First-principles data

CH3I (Pnma) was studied in r²SCAN+rVV10, where its electron effective mass m* equals 0.92 m_e.

Within r2SCAN meta-GGA, HfCrIr2 (P4/mmm) is found to have a nearest-neighbour bond length d(Cr–Ir) of 2.75 angstrom and a nearest-neighbour bond length d(Hf–Ir) of 2.75 angstrom.

Within r2SCAN meta-GGA, CsMoHP2O9 (P21/c) is found to have an average volume per atom of 15.6 Å3/atom. In experiments on it, the volume is 15.16 Å³/atom (diffraction).

Mn2Pd8S (P4/mmm) was studied in r2SCAN meta-GGA, where its real part of the dielectric function at 633 nm equals -1.6 and its dielectric loss factor ε″ at 633 nm wavelength equals 21.

AcIn(PO4)2 (P-3) was studied in r2SCAN meta-GGA, where its electric field gradient (EFG) Vzz at indium nuclei equals -7.08 ×10²¹ V/m², its asymmetry parameter η of the In EFG tensor equals 0.00, its magnitude of the In quadrupole coupling constant equals 132 MHz, its frequency of the uppermost In NQR line equals 22.0 MHz, its electric field gradient (EFG) Vzz at actinium nuclei equals -16.0 ×10²¹ V/m² and its asymmetry parameter η of the Ac EFG tensor equals 0.00.

Sc3P2Se (P-3m1) was studied in r2SCAN meta-GGA, where its average volume per atom equals 19.3 Å3/atom.

MgBe2H6 (Ibam) was studied in r2SCAN meta-GGA, where its average atomic basin volume of magnesium from Bader analysis equals 6.6 Å3, its average atomic basin volume of beryllium from Bader analysis equals 2.0 Å3 and its average atomic basin volume of hydrogen from Bader analysis equals 12.6 Å3.

Within r2SCAN meta-GGA, Al5Co2Sr (Immm) is found to have a N_4d(EF) of Sr in states/(eV·Sr atom) of 0.38, a N_3d(EF) of Co in states/(eV·Co atom) of 1.11 and a N_3p(EF) of Al in states/(eV·Al atom) of 0.33.

Within r²SCAN+rVV10, ZrCuKTeS2 (Cmcm) is found to have a nearest-neighbour bond length d(Cu–S) of 2.27 angstrom, a nearest-neighbour bond length d(Cu–Te) of 2.58 angstrom, a nearest-neighbour bond length d(Zr–S) of 2.59 angstrom and a nearest-neighbour bond length d(K–S) of 3.18 angstrom.

Within r²SCAN+rVV10, MnK2Se2 (Ibam) is found to have a B/G ratio of 2.47, a longitudinal acoustic velocity of 3.49 km/s, a transverse sound velocity of 1.79 km/s, an average elastic wave velocity vm of 2.01 km/s, a Debye temperature (ΘD) of 194 K and a minimum lattice thermal conductivity κ_min of 0.41 W/m-K.

Within r²SCAN+rVV10 shifted to the HSE06 gap, WMoSe3S (P3m1) is found to have an ordinary refractive index at 589 nm of 4.94 and a refractive index along the c axis at 589 nm of 3.38.

Within HSE06 hybrid DFT, LiH (Fm-3m) is found to have a calculated smallest direct band-gap energy Eg,dir of 3.97 eV and a bandgap calculated with spin–orbit coupling (SOC) of 3.97 eV.